PET-OMat-S (machine-learned potential) run on Mn₂CaSb₂ (space group P3̄m1) finished: volume = 27 Å³ per atom
r2SCAN meta-GGA run on In₂Ag₉Au (space group Cmmm), -0.8% uniaxial strain along [100] finished: volume = 18 Å³ per atom
PBE+U run on rutile titania, -0.8% uniaxial strain along [001] finished: volume = 11 Å³ per atom [measured: unstrained TiO2 (P42/mnm): volume = 10.39 Å³/atom (diffraction)]
DFT (PBEsol) run on ScCuRbN₂ (space group P4̄m2), +1% uniaxial strain along [100] (remark: doubtful) finished: volume = 18 Å³ per atom
MACE-MPA-0+D3(BJ) (machine-learned potential) run on Hf₂LaKO₆ (space group Amm2) finished: volume = 14 Å³ per atom
PET-OMat-S+D3(BJ) (machine-learned potential) run on Sb₂Se₂Te (space group R3m) finished: volume = 28 Å³ per atom [measured: volume = 28.79 Å³/atom (diffraction)]
PET-OMAD-S (machine-learned potential) run on ordered PtPdGe₀.₅Si₁.₅ (space group Pm), -4.5% biaxial strain in the (001) plane finished: volume = 14 Å³ per atom
PBE+D3 run on ordered Ga₁.₅Al₀.₅NAs (space group Cmm2), -2% biaxial strain in the (001) plane finished: volume = 16 Å³ per atom
DFT (PBE) run on sodium carbide (space group I4₁/acd), +1.5% biaxial strain in the (001) plane finished: volume = 19 Å³ per atom [measured: unstrained NaC (I41/acd): volume = 17.13 Å³/atom (diffraction)]
PET-MAD-S 1.6+D3(BJ) (machine-learned potential) run on Ga2Al2PAs3 (space group Amm2) finished: volume = 22 Å³ per atom
r2SCAN meta-GGA run on AlB2N3 (space group Cmc21), at 16 GPa finished: volume = 7 Å³ per atom
PET-MAD-S 1.6 (machine-learned potential) run on AgY₂KO₄ (space group C2/m) finished: volume = 15 Å³ per atom
r2SCAN meta-GGA run on Pt₃Ta₅Si₈ (space group Pm), +1.5% biaxial strain in the (001) plane finished: volume = 15 Å³ per atom
AM05 run on TiHf₂SiO₈ (space group I4̄m2), -1.2% uniaxial strain along [110] finished: volume = 11 Å³ per atom
Tersoff (force field) run on 4H-germanium (space group P6₃/mmc), +1% biaxial strain in the (0001) plane finished: volume = 23 Å³ per atom [measured: unstrained Ge (Fd-3m): volume = 22.64 Å³/atom (298 K, diffraction)]
PET-OMat-S (machine-learned potential) run on ZnK₆Se₄ (space group P6₃mc), +1.5% biaxial strain in the (0001) plane finished: volume = 34 Å³ per atom